crystal, symmetry, system, functional, remark, calculated band gap [eV], measured
3R-WS2, R3m, +2% biaxial strain in the (10-10) plane, HSE06@PBE, -, 1.5, "unstrained WS2 (3R, R3m): optical gap 2.07 eV"
Ir4TiZr, F-43m, 10 GPa, BLYP, -, 0.0, -
H2MnFeO4, Pmc21, at 6 GPa, r²SCAN, -, 0.0, -
rock-salt PbSe, -, -1% axial strain in the [111] direction, HSE06@PBE, -, 0.7, unstrained PbSe (Fm-3m): band gap 0.28 eV (300 K)
YScSi2O7, C2, -0.5% biaxial strain in the (001) plane, GGA-PBE, -, 4.6, -
PbTaCSn, Pmm2, -, GGA-PBE, -, 0.0, -
HgSr2B2O6, R-3m, -, HSE06@PBE, -, 3.1, -
alpha-SnSe, Pnma, -, LDA, doubtful, 0.4, "band gap 0.96 eV (orthorhombic alpha-SnSe, single crystal, 300 K)"